BeCd4S5 in I-4, at 1 GPa
functional: DFT (PBEsol)
softest optical mode frequency at q = 0 (negative if unstable): 61.51 cm-1
average ε∞: 6.208
long-wavelength refractive index n∞ averaged over polarisation directions: 2.491
extraordinary minus ordinary refractive index: 0.009

Al2AsCuTe2 in No. 119
functional: DFT (PBEsol)
remark: doubtful
static dielectric constant κ: 11.9

Hf2S2Se4Zr in No. 8
functional: DFT (PBEsol)
computed band gap: 0.51 eV

As2CZn in No. 166
functional: HISS
computed band gap: 0.00 eV

ErMnIr4 in F-43m
functional: LDA+U+SOC
remark: not the ground state
DOS within ~0.2 eV of EF: 0.982 states/eV per atom
largest atomic spin magnetic moment: 3.893 μB
maximum absolute local orbital moment: 4.952 μB

Cd2HgMgS4 in No. 156
functional: DFT (r2SCAN)
length of lattice vector a: 4.138 Å
lattice constant c: 13.43 Å
density ρ: 4.821 g cm⁻³
average nearest-neighbor distance: 2.514 Å

Bi2O4Sr in No. 166, +4.5% uniaxial deformation along [11-20], cell otherwise fixed
functional: HSE06+D3(BJ)
computed minimum direct band gap: 3.560 eV
energy difference ΔE with respect to the unstrained lattice: 14.24 meV per atom
σ_uniaxial (tensile > 0): 5.202 GPa

Al9Mo2Ru in No. 149
functional: DFT (r2SCAN)
DOS within ~0.4 eV of EF: 0.369 states/eV per atom

Cs2SrCaCl6 in Fm-3m
functional: PET-MAD-S 1.6 (machine-learned potential)
remark: without LO-TO splitting
highest-frequency Γ mode without LO–TO splitting: 270 cm-1

CsO2PS in No. 71
functional: MACE-MPA-0+D3(BJ) (machine-learned potential)
atomic volume: 24.1 Å3/atom
expt.: CsO2PS (P21/c): volume 23.69 Å³/atom (diffraction)

AsRbSn in No. 160
functional: DFT (PBEsol)
remark: without LO-TO splitting
highest-frequency Γ mode without LO–TO splitting: 212 cm-1

RhTeY in No. 216
functional: hybrid DFT (HSE06)
computed minimum direct band gap: 0.862 eV